Calculated properties

Q: What does r2SCAN give for CaHgSn in P63/mmc, #194?
A: The formation energy is -0.53 eV atom⁻¹.

Task: estimate the r2SCAN+U result for La2CoIrO6 in P21/c.
Answer: compression modulus 171 GPa

Q: What does r2SCAN+rVV10 give for Li2Pt(OH)6 in P-3, #147?
A: The formation energy is -1.18 eV atom⁻¹.

Q: What does r2SCAN give for CsCl-type LaIn?
A: The formation energy is -0.64 eV atom⁻¹.

Task: estimate the HSE06 result for CaBe2O3 in Cmc21, #36.
Answer: net magnetic moment μ 0.00 μB/atom

Task: estimate the r2SCAN result for Cu4TiTe4 in R3m, #160.
Answer: net magnetic moment μ 0.00 μB/atom

Task: estimate the r2SCAN result for LaBe2H7 in Cm, #8.
Answer: cell volume per atom 8.7 A^3/atom

Q: What does r2SCAN give for MgBeH4 in I-4, #82?
A: The cell volume per atom is 11.0 A^3/atom.

Experimentally, NiMnO3 (R-3) has an ordered moment of 2.2 μB (for Mn, neutron diffraction) and a saturation magnetisation of 0.126 T (ilmenite, 298 K).
Q: What does PBE give for ilmenite-type NiMnO3 in R-3, #148?
A: The largest atomic magnetic moment is 2.25 Bohr magnetons, the magnetization is 0.25 T and the energy of the lowest non-ferromagnetic order relative to the ferromagnetic state is -189 meV per magnetic atom.

Q: What does r2SCAN+rVV10 give for NaC4 in Cmcm (no spin)?
A: The formation energy is 0.07 eV atom⁻¹.

Task: estimate the r2SCAN+U result for RbFeCl4 in I41/a, #88.
Answer: net magnetic moment μ 0.00 μB/atom

Q: What does PBE give for EuSiF6 in R-3, #148?
A: The formation energy is -3.42 eV atom⁻¹.

Task: estimate the GW (G₀W₀@r2SCAN) result for Er2MgSe4 in Fd-3m, #227 (remark: 4f levels left out).
Answer: calculated energy gap 3.06 eV

Task: estimate the r2SCAN+rVV10 result for Ba2LaCuSe4 in Cmc21, #36.
Answer: cell volume per atom 29.9 A^3/atom

Task: estimate the r2SCAN+rVV10 result for InSBr in P3m1, #156.
Answer: calculated offset of the lowest direct gap above the band gap E_g in a free-standing single layer 0.29 eV, IP of the freestanding monolayer 7.24 eV, vacuum-level shift from one side of a freestanding layer to the other 0.35 eV, calculated bulk-to-monolayer band-gap widening 0.27 eV and net magnetic moment per unit area of a freestanding monolayer 0 μB per nm²

Q: What does r2SCAN give for YPt2Al in Fm-3m, #225?
A: The mass density is 11.74 g/cc, the ΔE vs. competing phases is 241 meV per atom, the cohesion energy is 5.81 eV atom⁻¹ and the density of states at the Fermi level is 0.43 per eV per atom.

Task: estimate the PBE result for ReNi in Pmma, #51.
Answer: cell volume per atom 12.8 A^3/atom

Q: What does DD-RSH-CAM with spin-orbit coupling give for CuBe2AlSe4 in Pc?
A: The calculated energy gap is 3.71 eV.

Q: What does r2SCAN give for ZnGaAl6 in Fm-3m, #225?
A: The net magnetic moment μ is 0.00 μB/atom.

Task: estimate the r2SCAN result for MnRh2 in Pnma, #62.
Answer: largest atomic magnetic moment 3.68 Bohr magnetons, magnetization 0.00 T, absolute spin polarisation at the Fermi level 0.0 % and energy of the lowest non-ferromagnetic order relative to the ferromagnetic state -203 meV per magnetic atom

Q: What does r2SCAN give for YIr in P63/mmc, #194?
A: The net magnetic moment μ is 0.00 μB/atom.

Q: What does PBEsol+DMFT at 600 K with a fixed double counting give for Co2ZrGe in P63/mmc, #194 (double counting: fixed, kelvin: 600)?
A: The magnetic-ion contribution to the states at the poorer edge of the DMFT gap (0 if there is no gap or a wide band sets it) is 0.0 %.

Task: estimate the r2SCAN result for ZnCoMnO3 in Cc.
Answer: mass density 5.19 g/cc, ΔE vs. competing phases 102 meV per atom, cohesion energy 4.53 eV atom⁻¹ and density of states at the Fermi level 0.01 per eV per atom

Q: What does r2SCAN+rVV10 give for BaPO3F in Pnma, #62?
A: The formation energy is -3.16 eV atom⁻¹.

Task: estimate the r2SCAN result for NiMnSe2 in P-3m1, #164.
Answer: mass density 6.33 g/cc, ΔE vs. competing phases 6 meV per atom and cohesion energy 3.87 eV atom⁻¹

Q: What does PBE give for NaGd2BS5 in I4/mcm, #140?
A: The cell volume per atom is 20.1 A^3/atom.

As measured, Ca2Nb2O7 (P21) has a formation enthalpy of -3346 kJ/mol (298.15 K).
Task: estimate the r2SCAN result for Ca2Nb2O7 in Cmc21, #36.
Answer: formation energy -3.18 eV atom⁻¹

Q: What does r2SCAN give for Co4Ni in P4/mmm, #123?
A: The net magnetic moment μ is 1.66 μB/atom.

Task: estimate the r2SCAN+rVV10 result for MnCl3 in C2/m, #12.
Answer: net magnetic moment μ 0.00 μB/atom

Task: estimate the r2SCAN+rVV10 result for Cs2TlSbCl6 in Fm-3m, #225.
Answer: mass density 3.81 g/cc, ΔE vs. competing phases 35 meV per atom and cohesion energy 3.10 eV atom⁻¹

Q: What does PBE give for AgNiF3 in Pnma, #62?
A: The cell volume per atom is 12.7 A^3/atom.

Task: estimate the r2SCAN result for MgB2N2 in R-3m.
Answer: cell volume per atom 7.2 A^3/atom